Computed values

r2SCAN run on FeIr (P4/mmm) finished: crystal density = 15.45 g/cm3, energy relative to competing phases = 11 meV/atom, D(E_F) = 0.50 per eV per atom
r2SCAN run on monoclinic Cs₄Hg₃ZnGa₄Te₁₂ (C2/c, monoclinic) finished: K_0 = 22 GPa
r2SCAN+rVV10 run on trigonal Mg₂AlN₂ (P-3m1, trigonal) finished: shear elastic modulus = 47 GPa, tensile modulus = 122 GPa
r2SCAN+rVV10, for the best-conducting or the mean polarisation run on rhombohedral Li₁₃Mg₃Pd₅Ge₅Te₃ (R3m, rhombohedral) finished: lowest plasmon resonance energy (max-conductivity or avg. polarization) = 2.12 eV
r2SCAN+rVV10 run on Sr4Dy4AgCu2AuTe6Se6 (Pm) finished: crystal density = 6.79 g/cm3, energy relative to competing phases = 31 meV/atom
r2SCAN+rVV10 run on CuAlTeSe (Cc) finished: net magnetization = 0.00 Bohr magnetons per atom
PBEsol run on orthorhombic MnAg₃ (Cmmm, orthorhombic) finished: smallest principal value of the phonon-limited resistivity tensor at 300 K = 11.80 micro-ohm cm, magnitude of the mean phonon-limited current spin polarization = 0.00 %, maximum spin polarization of the phonon-limited current over all directions = 0.00 %
r2SCAN run on monoclinic ScS₂ (C2/m, monoclinic) finished: K_0 = 50 GPa
r2SCAN run on SrNdGaGeO6 (P-1) finished: energy relative to competing phases = 32 meV/atom
r2SCAN run on cubic Sc₃ZrAu₄ (Im-3m, cubic), (111) surface finished: specific surface energy = 1.43 J m-2
Boltzmann equation in r2SCAN run on RbSb2O4(PO4) (C2/c) finished: off-diagonal fraction κ_OD/κ_L at 300 K (BTE, r2SCAN) = 16.00 %, mean relative phonon linewidth at 300 K (BTE, r2SCAN) = 1.40 %
r2SCAN+rVV10 run on tetragonal ordered In₀.₂Al₀.₈As (I-4, tetragonal), (120) surface finished: specific surface energy = 0.92 J m-2
r2SCAN run on CsSc2SbO6 (R-3) finished: shear elastic modulus = 27 GPa, tensile modulus = 70 GPa
vdW-DF-cx run on monoclinic Na₃Se₄ (C2, monoclinic) finished: formation enthalpy = -0.65 eV per atom
HSE06 run on LaZnGeH (P3m1), temperature: 300 finished: BTE-calculated κ_latt in the direction of easiest heat flow at 300 K (DFT-HSE06) = 8.73 W/(m·K), average isotopically pure lattice thermal conductivity at 300 K (BTE, HSE06) = 8.23 W/(m·K), 4ph share of the total scattering rate of heat-carrying phonons at 300 K (HSE06 phonon BTE) = 8.8 %, phonon MFP at 50% of cumulative κ_L at 300 K from the HSE06 Boltzmann transport equation = 41.4 nm, κ_L along a at 300 K (HSE06, BTE) = 8.73 W/(m·K), lattice contribution to the thermal conductivity along b at 300 K (Boltzmann transport, HSE06 hybrid functional) = 8.73 W/(m·K)
r2SCAN's bands fitted to HSE06's (with spin-orbit coupling) run on Bi2Te3 (P-3m1), temperature: 600, bands: hse06, carriers: holes, doping: 19 finished: band gap used in the calculation (HSE06 with spin-orbit coupling) = 0.12 eV
HSE06 run on fergusonite yttrium orthoniobate (C2/c, monoclinic) finished: computed bandgap = 5.24 eV [expt.: optical gap = 4.4 eV (luminescence excitation spectrum)]
r2SCAN+U run on FeSbO4 (I41md), (110) surface finished: specific surface energy = 1.31 J m-2
r2SCAN run on rhombohedral Mg₄Ti₃TaN₈ (R-3m, rhombohedral) finished: shear elastic modulus = 171 GPa, tensile modulus = 408 GPa
r2SCAN+rVV10 run on orthorhombic MgBeS₂ (Pna2₁, orthorhombic), temperature: 300 finished: lattice thermal conductivity along the most conductive direction at 300 K (BTE, r2SCAN) = 20.65 W/(m·K), direction-averaged phonon thermal conductivity of the isotopically pure crystal at 300 K from the Boltzmann transport equation with r2SCAN = 19.38 W/(m·K), 4-phonon to total scattering rate ratio for heat-carrying modes (phonon BTE, r2SCAN, 300 K) = 5.9 %, phonon mean free path at 50% cumulative lattice thermal conductivity at 300 K (BTE, r2SCAN) = 108.8 nm, lattice thermal conductivity along the a axis at 300 K from the Boltzmann transport equation with r2SCAN = 18.09 W/(m·K), κ_lat,b (300 K, BTE, r2SCAN) = 20.65 W/(m·K)
r2SCAN run on Cr2BeSiB2 (Amm2), (111) surface, no spin finished: specific surface energy = 2.50 J m-2
HSE06 run on ZrNbWO6(AsO4) (P2), carriers: holes (remark: or more) finished: HSE06 hole effective mass along the heaviest direction = 50 mₑ
r2SCAN run on hexagonal zirconium(II) oxide (P-62m, hexagonal) finished: volume = 12.9 A^3/atom [expt.: ZrO (Fm-3m): volume = 12.33 Å³/atom (diffraction)]
HSE06 run on monoclinic tungsten(IV) oxide (P2₁/c, monoclinic) finished: net magnetization = 0.00 Bohr magnetons per atom